DFT results

Formula	Space group	Theory	Atomic volume [Å³ per atom]	experimental value
ZrBeSi	I41md	DFT (r2SCAN)	15	-
Y2SbI2	P-3m1, No. 164	r²SCAN+rVV10	34	-
ZnRu	P4/nmm, No. 129	DFT (r2SCAN)	14	-
NiSi2P3	Cc, No. 9	DFT (r2SCAN)	17	-
AsP	Pnma	vdW-DF-cx	20	-
barium iodide (BaI2)	Pmn21, No. 31	DFT (r2SCAN)	49	BaI2 (Pnma): volume = 42.18 Å³/atom (diffraction)
AgLaSb2	P4/nmm, No. 129	r²SCAN+rVV10	26	-
double perovskite barium indium niobate	-	DFT (r2SCAN)	14	-